| crystal | space group | case | functional | remark | result | observed |
|---|---|---|---|---|---|---|
| ZrCrCN | R3m | -0.5% biaxial strain in the (0001) plane | PBEsol | not the ground state | a-axis length 3.127 Å; cell length c 14.64 Å; theoretical density 6.800 g/cm^3; mean NN distance 2.130 Å; min. C–1NN distance 2.070 Å; d_max from C to its first coordination shell 2.278 Å | - |
| TaTiSi₂ | Pmm2 | - | PBE | - | E_f -0.38 eV per atom | - |
| chalcopyrite MgSiN₂ | I-42d | - | HSE06@PBE | - | computed E_gap 4.76 eV | MgSiN2 (wurtzite-type superstructure, orthorhombic, Pna21): band gap = 5.6 eV (powder, X-ray absorption and emission spectroscopy) |
| Ag₂Sc | I4/mmm | +1.5% uniaxial strain along [110] | PET-OMat-S (machine-learned potential) | - | minimum optical phonon frequency ω_min at the Γ point (imaginary modes negative) 110.6 1/cm | - |
| AlGa₃Sb₂As₂ | P3m1 | - | PBEsol | - | mean atomic volume 25.8 A^3/atom | - |
| Ga₄ScYN₆ | Cm | -1.2% biaxial strain in the (001) plane | PBE | - | mean atomic volume 12.9 A^3/atom | - |
| WMo3S4Se4 | P3m1 | +2.4% biaxial strain in the (0001) plane | PBE | - | computed E_gap 0.29 eV | - |
| LiSb2 | Cmcm | -0.75% biaxial strain in the (100) plane | PBEsol | - | a-axis length 4.106 Å; cell length b 16.57 Å; cell length c 4.142 Å; theoretical density 5.902 g/cm^3; mean NN distance 2.976 Å; min. Li–1NN distance 2.918 Å | - |